[GGA-PBE] CuAu-ordered InGaSb2 [P-4m2]: volume per atom = 33.0 A^3/atom
[PET-OMAD-S (machine-learned potential)] CdGeN2 [#160]: volume per atom = 13.4 A^3/atom
[r2SCAN meta-GGA] Nb2CSn MAX phase [#194]: volume per atom = 15.9 A^3/atom
[rev-vdW-DF2] Zr2TaC3 [#164]: volume per atom = 12.3 A^3/atom
[r2SCAN meta-GGA] LaCo2B2 [#139], under uniaxial strain of +2% in the [001] direction: volume per atom = 13.3 A^3/atom
[PBE+D3(BJ)] SiC [P3m1], +0.75% biaxial strain in the (0001) plane: volume per atom = 10.8 A^3/atom [observed: unstrained SiC (R3m): volume = 10.34 Å³/atom (diffraction)]
[r2SCAN meta-GGA] Al3Ag [P4/mmm]: volume per atom = 16.3 A^3/atom
[PBE+D3(BJ)] HgTe [#216], pressure: 6 GPa: volume per atom = 31.9 A^3/atom [observed: HgTe (F-43m) at ambient pressure: volume = 33.85 Å³/atom (diffraction)]
[GGA-PBEsol] PtS [#131], biaxially strained by -3% in the (001) plane: volume per atom = 17.7 A^3/atom [observed: unstrained PtS (P42/mmc): volume = 18.36 Å³/atom (diffraction)]
[SevenNet-l3i5 (machine-learned potential)] ordered Sc0.5Al0.5N [#166], biaxially strained by -1.6% in the (0001) plane: volume per atom = 9.7 A^3/atom
[optB88-vdW] HfIr3 [Pm-3m]: volume per atom = 15.6 A^3/atom [observed: volume = 15.23 Å³/atom (diffraction)]
[SevenNet-0 (machine-learned potential)] zinc-blende BN, biaxially strained by +1% in the (111) plane: volume per atom = 6.0 A^3/atom [observed: unstrained BN (F-43m): volume = 5.91 Å³/atom (diffraction)]
[GGA-PBEsol] LuN [#225]: volume per atom = 13.1 A^3/atom [observed: volume = 13.53 Å³/atom (diffraction)]
[revPBE] WNi [#221]: volume per atom = 13.7 A^3/atom
[PBEsol+D3] alpha-GaN: volume per atom = 11.7 A^3/atom [observed: volume = 11.52 Å³/atom (diffraction)]
[GGA-PBE] B1 LiCl, pressure: 7.5 GPa: volume per atom = 14.5 A^3/atom [observed: LiCl (Fm-3m) at ambient pressure: volume = 17.00 Å³/atom (diffraction)]